First-principles data

According to HSE, orthorhombic Bi2Mg4O9 (space group Pbcn) has a computed direct gap E_g^dir of 2.71 eV.
At the r2SCAN+rVV10 level, CoAlGe2Te6 (space group R3) shows an energy barrier for interlayer sliding of 1.62 meV Å⁻².
At the r²SCAN level, monoclinic CdZn3O4 (space group P2_1) shows an atomic volume of 12.8 A^3/atom.
At the r2SCAN+rVV10 level, InSb3S6 (space group Cmc21) shows a calculated density of 4.28 g/cm^3, an energy above the lowest-energy combination of other phases of 107 meV per atom and a cohesive energy E_c of 3.28 eV per atom.
According to r²SCAN, KCuZrTeSe2 (space group Cmcm) has a formation energy per atom of -1.19 eV per atom.
According to the RPA on formation and cohesion (on r2SCAN's orbitals), tetragonal Al2CS (space group I-42d) has an ACFDT-RPA formation energy of -0.82 eV per atom and an atomisation energy per atom within the random phase approximation (RPA) of 4.89 eV per atom.
At the r²SCAN level, cubic VReFeSi (space group F-43m) shows a G of 137 GPa and a Young's modulus of elasticity of 354 GPa.
At the r2SCAN+rVV10 level, the (221) facet of cubic RaTaO3 (space group Pm-3m) shows a surface energy of 1.46 J/m2.
At the r²SCAN level, the (116) facet of tetragonal UCo2B2 (space group I4/mmm) shows a vacuum work function of 3.44 eV.
According to r²SCAN, tetragonal Mg3HgBe4F16 (space group P-4) has a G of 29 GPa and a Young's modulus of elasticity of 78 GPa.
According to r2SCANh, Mg15SnAs8N24 (space group P1) has a computed SOC-corrected band gap of 2.28 eV, a calculated density of 4.05 g/cm^3 and an energy above the lowest-energy combination of other phases of 67 meV per atom.
At the r²SCAN level, a neutral vacancy on the scandium sublattice in O3-NaScO2 (space group R-3m) (Sc-rich) shows a defect formation energy of 13.99 eV.
According to r²SCAN, Re3B4 (space group P-3m1) has an atomic volume of 9.9 A^3/atom.
According to r2SCANh, monoclinic Ag2Al2Se3S (space group C2) has an atomic volume of 23.6 A^3/atom.
According to r2SCAN+rVV10, diamond-cubic Ge (space group Fd-3m) has a formation energy per atom of 0.00 eV per atom.
At the r²SCAN level, a dilute Re solute in hexagonal Zr7ReB16 (space group P6/mmm) shows a dopant heat of solution ΔH_sol of 0.91 eV, an E_sol(dopant) at the solubility limit of 2.29 eV, a dopant relaxation volume of -6.5 Å^3 and a dopant–vacancy binding energy of 1.13 eV.
At the HSE level, rhombohedral CmZnPO (space group R-3m) shows a computed bandgap energy of 1.85 eV.
At the r²SCAN level, monoclinic Hf2Zr2C3 (space group C2/m) shows a calculated density of 9.35 g/cm^3, an energy above the lowest-energy combination of other phases of 20 meV per atom, a cohesive energy E_c of 7.65 eV per atom and a total DOS at the Fermi energy of 0.32 per eV per atom.
According to r²SCAN, rhombohedral CaPbCdHfO6 (space group R3) has an atomic volume of 13.8 A^3/atom.
According to r²SCAN, monoclinic CuNb3O8 (space group P2_1/c) has an atomic volume of 11.6 A^3/atom. In experiments on it, the volume is 11.67 Å³/atom (diffraction).
According to r²SCAN, rhombohedral Zn2Mo3O8 (space group R-3m) has a calculated density of 6.06 g/cm^3, an energy above the lowest-energy combination of other phases of 25 meV per atom and a cohesive energy E_c of 5.24 eV per atom.
According to r²SCAN, orthorhombic ScRhO3 (space group Ibca) has a formation energy per atom of -2.23 eV per atom.
At the HSE level, TlGaTe2 (space group C2/c) shows a computed bandgap energy of 1.41 eV. As measured, TlGaTe2 (I4/mcm) has a band gap of 0.84 eV (thermal gap from electrical transport).
At the r2SCAN+rVV10 level, triclinic Bi6Zr9Te16 (space group P-1) shows a total magnetic moment per atom of 0.00 Bohr magnetons per atom.
According to r²SCAN, the (131) facet of orthorhombic V3Ni13Cu2 (space group Cmmm) has a surface energy of 2.62 J/m2.
At the B3LYP level, orthorhombic PtSn12Ge11O48 (space group Cmmm) shows a computed bandgap energy of 2.77 eV.
According to r²SCAN, the (100) facet of tetragonal AcRu2Ge2 (space group P4/nmm) has a surface energy of 1.37 J/m2.
According to r2SCAN+rVV10, Ta3WS8 (space group Ama2) has a formation energy per atom of -1.11 eV per atom.
At the r2SCAN+rVV10 level, CsNb2AsS2 (space group P-6m2) shows a formation energy per atom of -1.15 eV per atom.
According to r²SCAN, rhombohedral TlAgF2 (space group R-3m) has a calculated density of 8.42 g/cm^3, an energy above the lowest-energy combination of other phases of 69 meV per atom and a cohesive energy E_c of 3.17 eV per atom.
At the r²SCAN level, hexagonal magnesium diboride shows a G of 128 GPa and a Young's modulus of elasticity of 300 GPa. Measurements on MgB2 (P6/mmm) find a shear modulus of 115.6 GPa (polycrystal, 295 K, resonant ultrasound spectroscopy) and a Young's modulus of 273.5 GPa (ceramic, resonant ultrasound spectroscopy).
According to r²SCAN, K2La2Zr3O10 (space group P21/c) has a Wulff-shape surface energy Σγ_hkl A_hkl/ΣA_hkl of 0.56 J/m2, a Wulff area fraction of the main facet family of 65 %, a flatness of the equilibrium crystal habit of 3.57, an equilibrium crystal shape (ECS) sphericity Ψ of 0.68 and an energy of formation of a 5 nm nanocrystal of -3.323 eV per atom.